WC predicts that cubic Ni in #225 ((001) in-plane biaxial strain of +0.75%) has a net magnetic moment μ of 0.65 μB/atom. In the lab, unstrained Ni (Fm-3m) shows a saturation moment per atom of 0.604 μB (extrapolated to 0 K).
PBEsol predicts that L10 NiFe in #123 has a D(E) averaged from about 0.4 eV below to about 0.4 eV above EF of 0.803 states/eV per atom, a spin polarisation near the Fermi level of -27.88 %, a largest atomic spin magnetic moment of 2.535 μ_B and an energy relative to the ordered R3̄m structure of -65.91 meV atom⁻¹. In experiments on NiFe (alloy, Fm-3m), the ordered moment is 2.6 μB (for Fe, neutron diffuse scattering).
r2SCAN predicts that tetragonal AgLaO₂ in #141 has a computed min. direct gap of 1.764 eV.
PBE gives monoclinic ordered Sn₀.₃₇₅Si₀.₆₂₅ in #8 (8 GPa) a D(E) averaged from about 0.2 eV below to about 0.2 eV above EF of 0.125 states/eV per atom.
LDA+SOC predicts that a sheet of Zr2S3Se (-0.8% biaxial strain in its plane) has a CBM depth below vacuum of 6.03 eV.
HSE06@PBE gives 1:2 ordered perovskite Ba₃MgNb₂O₉ a computed min. direct gap of 4.904 eV.
rigid-ion Morse (force field) gives tetragonal ZrO₂ in #137 (remark: doubtful: the result may have an error that comes from the set-up or the analysis; without LO-TO splitting) a top zone-centre optical mode of 914 cm-1. As measured, it has a highest zone-centre phonon of 648 cm⁻¹ (tetragonal, powder, Raman spectroscopy).
PET-OMat-S+D3(BJ) (machine-learned potential) gives Cu2ZnSnSe4 in I-42m (+2.4% biaxial strain in the (001) plane, other dimensions held) a strain energy of 10.61 meV atom⁻¹ and a direction-averaged in-plane stress σip (positive for tension) of 2.938 GPa.
PET-OMat-S (machine-learned potential) gives orthorhombic HfVO₄ in #65 a V/N of 11.5 A^3/atom.
GFN1-xTB (tight binding) predicts that wurtzite GaAs in P63mc has a V/N of 24.1 A^3/atom. Experiment gives GaAs (F-43m) a volume of 22.59 Å³/atom (diffraction).
PBE gives trigonal Pt₂TlS₃ in #164 ((0001) in-plane biaxial strain of -1.5%) a strain along the (0001) plane normal of 2.365 %.
r²SCAN+rVV10 predicts that tetragonal V₅B₂Si in #140 (uniaxially strained by +2.4% along [100], zero transverse strain) has a D(E) averaged from about 0.4 eV below to about 0.4 eV above EF of 0.445 states/eV per atom.
PBEsol predicts that Be2CGe in P63/mmc has a D(E) averaged from about 0.2 eV below to about 0.2 eV above EF of 0.256 states/eV per atom.
PBEsol predicts that WMoSi4 in C2/m (-1% uniaxial strain along [100]) has a strain energy of 2.167 meV atom⁻¹ and a uniaxial stress σ (positive in tension) of -5.120 GPa.
PBE gives orthorhombic Nb₄CP₃ in #47 (20 GPa) a D(E) averaged from about 0.2 eV below to about 0.2 eV above EF of 0.513 states/eV per atom.
PBE gives trigonal ordered Cd₀.₇₅Zn₀.₂₅S₀.₇₅Se₀.₂₅ in #156 a V/N of 25.5 A^3/atom.
PW91 gives hexagonal HfTaWC in #187 a V/N of 15.4 A^3/atom.
revPBE gives Nb6CP5 in P2/m a D(E) averaged from about 0.4 eV below to about 0.4 eV above EF of 0.607 states/eV per atom.
PET-MAD-S 1.6 (machine-learned potential) predicts that rhombohedral InBN₂ in #160 has a c11 of -102.8 GPa, a c12 of 472.5 GPa, a c13 of 121.8 GPa, a c33 of 555.3 GPa and a c44 of 49.28 GPa.
PBEsol gives orthorhombic MnSiN₂ in #33 an a of 5.166 Å, a lattice parameter b of 6.340 Å, a c-axis length of 5.080 Å, a mass density of 4.433 g/cm³ and an average nearest-neighbor distance ⟨dNN⟩ of 1.819 Å. Experiment gives it a = 5.266, b = 6.519, c = 5.073 Å (orthorhombic wurtzite-derived (beta-NaFeO2 type), 295 K, Pna21 setting, synchrotron powder XRD, on the paper's own axes) and a density of 4.22 g/cm³ (β-NaFeO2 type, directly measured, not X-ray).
HSE06@PBE gives 2H-WSe₂ in #194 ((0001) in-plane biaxial strain of +0.5%) a computed band-gap energy of 1.26 eV. When unstrained WSe2 (2H, P63/mmc) is measured, the band gap is 1.3 eV (time-resolved ARPES).
PBEsol gives tetragonal ordered Ga₀.₅Al₀.₅As in #115 ((001) in-plane biaxial strain of -1.5%) a V/N of 22.4 A^3/atom.
RPBE predicts that orthorhombic Ta₂O₅ in #65 (remark: doubtful) has an electron effective mass m* of 0.40 m₀.
r2SCAN gives HgCdSe2 in P3m1 (on the lattice of HgZnSe2) a computed band-gap energy of 0.31 eV.
r2SCAN predicts that orthorhombic Mn₂GeO₅ in #36 has a largest atomic spin magnetic moment of 3.840 μ_B.
RPBE gives orthorhombic KBiHf₂O₆ in #25 a computed band-gap energy of 2.91 eV.
PBE gives a 2D sheet of CoF₂ a CBM depth below vacuum of 5.61 eV.
Stillinger-Weber (force field) predicts that ZnHgSeTe in P3m1 has a V/N of 28.2 A^3/atom.
SevenNet-0 (machine-learned potential) predicts that orthorhombic ordered In₀.₂₅Ga₀.₇₅As₀.₅Sb₀.₅ in #35 ((001) in-plane biaxial strain of -1%) has a lowest optical phonon frequency at Γ (imaginary shown as negative) of 57.44 cm-1.
PBEsol predicts that CoAgSi2 in Pmn21 (on the lattice of CoAgGe2) has a D(E) averaged from about 0.2 eV below to about 0.2 eV above EF of 0.424 states/eV per atom.
PBE+U gives triclinic Na₂CoC₂O₆ in #2 a net magnetic moment μ of 0.00 μB/atom.
PET-OMAD-S (machine-learned potential) gives ScInAl2N4 in P2/m a bulk modulus B0 of 219 GPa.